YFe4Al8 (I4/mmm), -0.8% biaxial strain in the (001) plane by PBEsol -> density of states N(E) averaged over approximately E_F ± 0.4 eV 0.574 states/eV per atom, spin polarization ratio near the Fermi energy -25.28 %, max. atomic spin moment m_s 1.327 μB, strain energy E_s 1.888 meV per atom, average in-plane stress (tensile positive) -2.578 GPa
monoclinic AlIn2Cu3O6 (C2/m, monoclinic), -1% uniaxial strain along [100] by optB88-vdW -> average volume per atom 13.0 Å^3/atom
cubic RuFe7 (Im-3m, cubic) by r2SCAN -> density of states N(E) averaged over approximately E_F ± 0.2 eV 0.813 states/eV per atom, spin polarization ratio near the Fermi energy -51.85 %, max. atomic spin moment m_s 2.826 μB
tetragonal Tl3CdNa4 (P-4m2, tetragonal), -3% biaxial strain in the (100) plane by PBE -> c 7.440 Å, theoretical density 6.488 g/cm3, mean nearest-neighbour (NN) spacing 3.175 Å, smallest first-neighbour distance of cadmium 3.145 Å, longest Cd–X distance (X = first-shell neighbor) 3.283 Å, strain component in the direction normal to (100) 1.664 %
CrSBr, ultrathin sheet, +2.4% uniaxial strain in its plane, at right angles to a shortest lattice vector, other dimensions held by PBE -> net magnetization 1.00 μB/atom
orthorhombic CuPd3 (Cmmm, orthorhombic) by PW91 -> calculated electronic band gap 0.00 eV
rhombohedral Cd2SSe (R3m, rhombohedral), +1.5% biaxial strain in the (0001) plane by PBEsol -> lowest Γ-point phonon frequency excluding acoustic modes (imaginary reported as negative) 38.11 cm⁻¹
cubic Zn2NiTi (Fm-3m, cubic) by PBEsol -> density of states N(E) averaged over approximately E_F ± 0.2 eV 0.506 states/eV per atom, mean Fermi velocity ⟨v_F⟩ 2.894 10⁵ m/s
3R-InCuO2 by PW91 (remark: without LO-TO splitting) -> highest-frequency Γ mode without LO–TO splitting 629 cm⁻¹; vs measured: highest zone-centre phonon 678 cm⁻¹ (3-layer polytype, powder, Raman)
rhombohedral Mg2PCl (R3m, rhombohedral) by LDA (remark: doubtful: the gap is so narrow that the bands may be crossed or inverted) -> calculated electronic band gap 0.06 eV
monoclinic Zn2Mg2STe3 (Pm, monoclinic) by HSE06@PBE -> calculated smallest valence-to-conduction band gap at the same k-point 1.371 eV
orthorhombic ZrHfSi2O8 (Immm, orthorhombic) by PBEsol -> E_form -2.99 eV atom⁻¹
tetragonal TiZrHf2O8 (P-42m, tetragonal), -0.75% biaxial strain in the (001) plane by GLLB-SC -> calculated smallest valence-to-conduction band gap at the same k-point 5.861 eV
cubic HfSr2GeO6 (Fm-3m, cubic) by MACE-MPA-0 (machine-learned potential) -> average volume per atom 12.6 Å^3/atom
tetragonal AlIrRuTi (P4mm, tetragonal), +1.2% biaxial strain in the (110) plane by PBEsol -> calculated electronic band gap 0.00 eV
monoclinic W3NbCN3 (Cm, monoclinic) by PBEsol -> average Nb-site bond length (4 nearest neighbors) 2.110 Å
rhombohedral Al2Ga3PAs4 (R3m, rhombohedral), +2% uniaxial strain along [0001], other dimensions held by PBE -> strain energy E_s 3.709 meV per atom, uniaxial stress σ (positive in tension) 2.642 GPa
Ti2PdNiSi4 (Pm) by PET-OMat-S (machine-learned potential) -> G_Hill 54.99 GPa, E_VRH 143.8 GPa, ν_VRH 0.308, longitudinal sound velocity v_l (polycrystalline) 6.126 km s⁻¹, isotropic aggregate V_S 3.228 km s⁻¹, Debye temperature from elastic constants 438.9 K
kagome Sn6Mn6Lu (P6/mmm, hexagonal), spins alternating (10-11) planes by PBEsol (remark: doubtful: it includes the strain energy of another functional's geometry) -> E − E_FM (FM-initialized reference) 135.4 meV per Mn atom
hexagonal BiLiO2 (P-6m2, hexagonal) by PBE+D3(BJ) (remark: doubtful) -> electron effective mass m* 2.01 m_e
orthorhombic SnWSe4 (Pmn21, orthorhombic), at 2 GPa by PBEsol -> calculated electronic band gap 0.00 eV
cubic CuHf (Pm-3m, cubic) by PBEsol -> average volume per atom 16.3 Å^3/atom
orthorhombic Mo2NbTi (Imm2, orthorhombic), -0.75% biaxial strain in the (001) plane by PBE -> average volume per atom 16.3 Å^3/atom
Rh2P (Fm-3m), on the lattice of Rh2As by PBEsol -> single-crystal elastic constant C44 31.06 GPa, ν_VRH 0.319, longitudinal sound velocity v_l (polycrystalline) 5.161 km s⁻¹, isotropic aggregate V_S 2.661 km s⁻¹, Debye temperature from elastic constants 357.0 K